{"compound": "trigonal Cr₃O₈", "space_group": "P-3, No. 147", "method": "r²SCAN+U", "average volume per atom [Å³/atom]": 13.9}
{"compound": "orthorhombic Ca₂InN", "space_group": "Cmcm, No. 63", "method": "r2SCAN", "average volume per atom [Å³/atom]": 22.0, "lab value": "volume = 22.16 Å³/atom (diffraction)"}
{"compound": "Bi2S2BrCl", "space_group": "Pmm2", "method": "vdW-DF3-opt2", "average volume per atom [Å³/atom]": 29.1}
{"compound": "orthorhombic Li₇SnGe", "space_group": "Cmmm, No. 65", "method": "PBE", "average volume per atom [Å³/atom]": 16.5}